Compound, Space group, System, Functional, Remark, Result, measured
zirconium orthogermanate (ZrGeO4), P21/c, -, MACE-MPA-0 (machine-learned potential), -, lowest zone-centre optic mode frequency (negative when imaginary) 61.64 cm-1, -
lithium zinc thiophosphate (LiZnPS4), I-4, -4.5% (001) biaxial strain, PBEsol, -, cell volume per atom 20.1 Å^3/atom, unstrained LiZnPS4 (I-4): volume = 20.96 Å³/atom (diffraction)
ordered In2S1.5Te1.5, C2/m, -, PBE+D3(BJ), -, cell volume per atom 26.2 Å^3/atom, -
Ni3S4, Fd-3m, -, r2SCAN, -, average DOS within approximately ±0.4 eV of the Fermi level 0.515 states/eV per atom, -
Cd2O8SSe, Amm2, -, PBEsol+U, -, computed lowest direct band-gap energy E_dir 2.340 eV, -
CdGeBr6, -, sheet, r2SCAN+SOC, -, ionisation energy 7.18 eV, -
ordered Hf0.5Ti0.5NbN2, P2/m, +1% strain applied along the [001] axis, PBEsol, -, lattice constant a 5.316 Å; b-axis length 3.073 Å; lattice parameter c 5.436 Å; ρ_calc 9.280 g/cc; avg. NN distance rNN 2.164 Å; shortest Ti–X distance (X in the first shell) 2.141 Å, -
Na4HgSb2 (sodium mercury antimonide), R-3m, -, WC, -, lowest zone-centre optic mode frequency (negative when imaginary) 26.51 cm-1, -
Pb2ZrSnO6 (lead zirconium tin oxide), P4/mmm, keeping the Ba2ZrSnO6 lattice, PBE, -, avg. NN distance rNN 2.261 Å; average distance from the Pb site to its 12 nearest neighbors 2.972 Å, -
intermetallic Pd3Al, Pm-3m, -, PBEsol, -, E_form -0.62 eV/atom, -
WS2, -, sheet, revPBE, -, ionisation energy 5.53 eV, -
CHfNV, R3m, -, PET-OMat-S (machine-learned potential), -, B0 247 GPa, -
cubic CaTiO3, Pm-3m, -, PBEsol, -, computed electronic band gap 1.89 eV, "CaTiO3 (orthorhombic perovskite, Pnma): band gap = 3.62 eV (powder, 300 K, UV-vis diffuse reflectance)"
ordered Cd0.25Zn0.75Se0.5Te0.5, Pm, -, MACE-MPA-0 (machine-learned potential), -, B0 45 GPa, -
ZrGeSi2O8, Pm, -, r2SCAN+D3(BJ)-ATM, -, E_form -2.71 eV/atom, -
ordered GaTe0.25Se0.75, P3m1, -0.75% strain applied along the [1-100] axis, PBE+D3(BJ), -, cell volume per atom 25.8 Å^3/atom, -
ordered In0.5Ga0.5S, P4/mmm, -, PBE, -, average DOS within approximately ±0.2 eV of the Fermi level 0.386 states/eV per atom; G_VRH 23.68 GPa; Young's modulus E in the Hill approximation 62.88 GPa; c11 94.07 GPa; c12 46.65 GPa; c13 38.23 GPa, -
MnSO4, Cmcm, -, PBE, -, computed electronic band gap 1.52 eV, -
SnZrSe4, I-4, "+3% biaxial strain in the (001) plane, other dimensions held", r2SCAN, -, hole effective mass (harmonic mean over directions) 1.061 m_e; strain energy per atom 3.328 meV atom⁻¹; mean in-plane normal stress in the tension-positive convention 0.541 GPa, -
intermetallic Fe2PdNi, P3m1, at 5 GPa, PBEsol, -, lattice constant a 2.563 Å; lattice parameter c 8.320 Å; ρ_calc 9.708 g/cc; avg. NN distance rNN 2.492 Å; shortest Pd–X distance (X in the first shell) 2.563 Å; longest Pd–X distance (X = first-shell neighbor) 2.623 Å, -
HfS2Se2V, -, "2D form, biaxial in-plane strain ε = +0.5%", PBE, doubtful, longest V–X distance (X = first-shell neighbor) 2.570 Å, -
CGe4Sn, P3m1, -, rSCAN, -, average DOS within approximately ±0.2 eV of the Fermi level 0.125 states/eV per atom, -
ScAl3O6 (scandium aluminum oxide), R3, +1.2% strain applied along the [0001] axis, MACE-MPA-0 (machine-learned potential), -, cell volume per atom 9.5 Å^3/atom, -
rhombohedral ferric fluoride, -, "ε_biax = +3% in the (0001) plane, all other strains zero", HSE03, -, maximum local spin moment 4.148 μB, "unstrained FeF3 (rhombohedral, R-3c): ordered moment = 4.45 μB (for Fe, neutron diffraction)"